Calculated properties

Pd$_{10}$ZnAg (C2/m, #12) was studied in optB86b-vdW, where its density of states within about 0.4 eV of the Fermi level equals 1.292 states/eV per atom.
the dibarium nitride (10-11) surface (R-3m, #166) (10.1-Å-thick slab) was studied in PBEsol, where its work function equals 2.07 eV.
Manganese on the tellurium site (Mn$_{Te}$) in beta-tellurium trioxide (6.25% Mn doping) was studied in r2SCAN+rVV10, where its net spin moment of the cell equals 1 μB and its largest spin moment on one atom equals 1.945 μB.
Within HISS, a 2D sheet of Ga$_6$Se$_5$S (remark: doubtful) is found to have an electron affinity of 3.30 eV.
Within LDA, ordered Ga$_{0.5}$Al$_{0.5}$Se$_{0.5}$S$_{0.5}$ (P-3m1, #164) is found to have a hole mass (harmonic mean over directions) of 0.456 m_e.
Within r2SCAN+D3(BJ), bismuth on the tellurium site (Bi$_{Te}$) (site 1 of 3) in Hf$_2$TiSe$_3$Te$_3$ (P3m1, #156) (substitution level 1/12) is found to have a lattice constant a of 3.767 Å, a lattice constant c of 19.62 Å, a mean distance from the doped site to its 3 nearest neighbours of 3.041 Å and a change in volume per atom of -0.306 %.
Within HSE06, Y$_8$PtP$_3$Te$_4$ (R-3m, #166) is found to have a density of states within about 0.4 eV of the Fermi level of 0.434 states/eV per atom.
A neutral interstitial hydrogen atom (H$_{i}$) in PtAgF$_6$ (R-3, #148) (pure-element reservoirs, 32-atom supercell) was studied in HSE06 (remark: doubtful: it includes the strain energy of another functional's geometry), where its defect formation energy equals -2.65 eV.
Within PET-OMat-S (machine-learned potential), scandium on the zirconium site (Sc$_{Zr}$) (next to 1 Al, 12 Ni and 3 Zr) in Zr$_3$Ni$_8$Al (Cm, #8) (substitution level 1/9) is found to have a substitution energy of -0.14 eV.
the SrAu$_2$AgZn$_2$ (11-20) surface (P-3m1, #164) (6.7-Å-thick slab) was studied in PBEsol, where its surface energy equals 0.94 J/m2.
Within r2SCAN+rVV10+SOC, TiWRu$_3$Co$_3$ (P4mm, #99) is found to have a density of states within about 0.4 eV of the Fermi level of 1.042 states/eV per atom.
Within SevenNet-0 (machine-learned potential), platinum monoboride (P-3m1, #164) (remark: doubtful: it relaxed to a cell whose proportions differ from the given one's by over 8%) is found to have a volume of 11.5 Å³/atom. When PtB (P63/mmc) is measured, the volume is 9.91 Å³/atom (diffraction).